First-principles data

1. Au, (111) film, about 7 Å thick: MS2 theoretical E_gap 0.00 eV
2. Ba₂TiNbS₆ (P3̄m1), (101̄0) facet, 17.5 Å thick: PBE theoretical E_gap 0.00 eV
3. BiSbTe₃ (P2/m), isolated sheet, layer count 1: PBE+D3 theoretical E_gap 0.88 eV
4. InCu3O2 (R-3m), (0001) surface, 9.7 Å film: PBE+U theoretical E_gap 0.18 eV
5. KNa2Cl3 (Immm), (010) surface, 14.8 Å film: PBE theoretical E_gap 5.04 eV
6. RuIrSi2 (P4/mmm): r2SCAN theoretical E_gap 0.00 eV
7. CdBiGaS₄ (C2): PBE+D4 theoretical E_gap 1.47 eV
8. ordered Ge₀.₅Si₀.₅O₂ (Cmmm): HSE06@PBE theoretical E_gap 4.90 eV
9. ordered ZnSe₀.₅Te₀.₅ (R3m), (112̄0) facet, 6.2 Å thick: r2SCAN theoretical E_gap 2.12 eV; vs experimental value: bulk ZnSe0.5Te0.5 (alloy, F-43m): band gap 2.3 eV
10. ZrTiNbN3 (P3m1): PBEsol theoretical E_gap 0.00 eV
11. ordered In₀.₂₅Ga₀.₅Al₀.₂₅P (Pm): HSE03 theoretical E_gap 1.74 eV
12. Bi4S3Te3 (C2/m), sheet, 2 layers: LDA (remark: doubtful: the gap is so narrow that the bands may be crossed or inverted) theoretical E_gap 0.10 eV; vs experimental value: bulk Bi2Te1.5S1.5 (alloy, R-3m): band gap 0.2 eV (ARPES at 10-80 K)
13. La₄Sc₃InO₁₂ (P1̄): PBE theoretical E_gap 4.13 eV
14. ordered GaTe₀.₅Se₀.₅ (P3m1), isolated sheet, 2-layer slab: HSE06@PBE theoretical E_gap 1.61 eV; vs experimental value: GaTe0.5Se0.5 (alloy, monoclinic, C2/m): band gap 1.8 eV (nanostructure, photoluminescence)
15. Cd₂TiSnO₆ (R3): HSE06 theoretical E_gap 3.75 eV
16. ordered Hf₀.₅Ti₀.₅O₂ (Pmc2₁): r2SCAN0 theoretical E_gap 5.46 eV; vs experimental value: Hf0.5Ti0.5O2 (orthorhombic, Pbcn): optical gap 3.42 eV (film, annealed, indirect allowed transition, XPS Hf:Ti 0.38:0.62, optical absorption)
17. B3 AlSb: PBE theoretical E_gap 1.23 eV; vs experimental value: band gap 1.6 eV (300 K)
18. In2Ga2P3As (Cm): GW (G0W0@PBE) theoretical E_gap 1.28 eV
19. InGaS2 (R3m), sheet, 3 layers: HSE06@PBE theoretical E_gap 1.83 eV
20. ZrTa2C3 (P-3m1), (10-10) surface, 8.4 Å film: WC theoretical E_gap 0.00 eV
21. PbBiSbO₃S₃ (P1): PBEsol (remark: doubtful: this method may have relaxed the cell to another structure than the given one) theoretical E_gap 0.26 eV
22. cubic SrSnO₃ (Pm3̄m): PBE0 theoretical E_gap 3.40 eV; vs experimental value: SrSnO3 (Pnma): optical gap 3.88 eV (298 K, direct allowed transition, undoped, UV-visible absorption)
23. CaZnBr₄ (C2/m): HSE06 theoretical E_gap 4.23 eV
24. β-GaN: PBE0@PBE theoretical E_gap 3.87 eV; vs experimental value: band gap 3.3 eV (cubic)